First-principles data

PBEsol0 run on CaCd2P2 (P-3m1) finished: computed energy gap = 2.26 eV [experiment: band gap = 1.58 eV (powder, photoluminescence)]
PBEsol run on Pt3Zn3Sn2 (P-6m2), -1.5% equibiaxial strain in (0001) finished: strain along the (0001) plane normal = 1.500 %
PBE run on SnHfSiO6 (P2221), ordering with P2221 symmetry, 100% of pairs unlike finished: formation energy = -2.46 eV atom⁻¹
LDA run on YInN2 (R-3m) finished: direction-averaged hole mass mh (harmonic mean) = 0.612 m0
MACE-MPA-0 (machine-learned potential) run on Sr2RuNbO6 (P4/mmm) finished: cell volume per atom = 13.3 Å³ per atom
PW91 run on pyrargyrite Ag3SbS3 (R3c) finished: direction-averaged hole mass mh (harmonic mean) = 0.439 m0
PBEsol run on ordered Si2.5Ge0.5N4 (Cc), +2.25% shear, axes [001] and [010] finished: effective mass of electrons = 0.51 m0
MACE-MPA-0 (machine-learned potential) run on Ti3SiO8 (Cmmm) finished: formation energy = -3.04 eV atom⁻¹
GLLB-SC run on Cd2MgS3 (P3m1), +3.6% biaxial strain in (0001), no Poisson relaxation finished: direction-averaged hole mass mh (harmonic mean) = 0.505 m0
PET-OMAD-S (machine-learned potential) run on WTiSi4 (Cmme) finished: formation energy = -0.48 eV atom⁻¹
PBE+D3(BJ) run on AuTlCl4 (C2/m) finished: cell volume per atom = 26.6 Å³ per atom [experiment: AuTlCl4 (C2/c): volume = 28.26 Å³/atom (diffraction)]
r2SCAN run on Co3Ni2Si10 (C2/m), +2% uniaxial strain along [001], other dimensions held finished: DOS within ~0.4 eV of EF = 0.204 states/eV per atom, E_strain = 5.450 meV atom⁻¹, uniaxial stress σ (positive in tension) = 6.737 GPa
r2SCAN run on A15 Nb3Pt, -1% equibiaxial strain in (001) finished: ρ_calc = 11.56 g/cm3, mean NN distance = 2.642 Å, shortest bond length from Pt to its first coordination sphere = 2.861 Å, maximum first-shell Pt–neighbour separation r_max = 2.896 Å, strain along the (001) plane normal = 0.608 % [experiment: unstrained Nb3Pt (Pm-3n): density = 11.5 g/cm³]
r2SCAN run on In (Fm-3m) finished: cell volume per atom = 26.2 Å³ per atom [experiment: In (I4/mmm): volume = 26.14 Å³/atom (diffraction)]
PBEsol run on Hf4SiC (Imma) finished: cell volume per atom = 18.7 Å³ per atom
r2SCAN run on Nb2O5 (P2/m), -2% uniaxial strain along [010] finished: effective mass of electrons = 0.88 m0 [experiment: unstrained Nb2O5 (phase not stated): electron mass = 3 m_e (density-of-states)]
PET-OMat-S (machine-learned potential) run on NiAg3 (Cmmm) (remark: without LO-TO splitting) finished: ω_max(Γ) = 210 1/cm
r2SCAN run on chromite (FeCr2O4) finished: ρ_calc = 5.110 g/cm3, mean NN distance = 1.979 Å, a-axis length = 8.349 Å, average O-site bond length (4 nearest neighbors) = 1.991 Å [experiment: density = 5.09 g/cm³ (293 K), a = 8.378 Å (spinel, 298 K)]
PBE run on SrAl2ZrO6 (Imm2), +1.6% equibiaxial strain in (001) finished: direction-averaged hole mass mh (harmonic mean) = 1.299 m0, E_strain = 4.517 meV atom⁻¹, direction-averaged in-plane stress σip (positive for tension) = 4.430 GPa
PBEsol run on ordered SnS0.2Se0.8 (R-3m), +0.5% equibiaxial strain in (0001) finished: strain along the (0001) plane normal = -0.525 %
PBEsol run on TlVCGe (R3m) (remark: doubtful) finished: effective mass of electrons = 0.90 m0
HSE06 run on MoTe2, atomically thin sheet, biaxial strain ε∥ = -0.5% finished: computed energy gap = 1.71 eV
rev-vdW-DF2 run on ordered W0.25Mo0.75Te2 (Pmm2), -1.6% equibiaxial strain in (010) finished: direction-averaged hole mass mh (harmonic mean) = 0.669 m0, direction-averaged in-plane stress σip (positive for tension) = -2.571 GPa
r2SCAN run on Ga2AlSb3 (Cm), Imm2 order finished: ρ_calc = 5.060 g/cm3, mean NN distance = 2.659 Å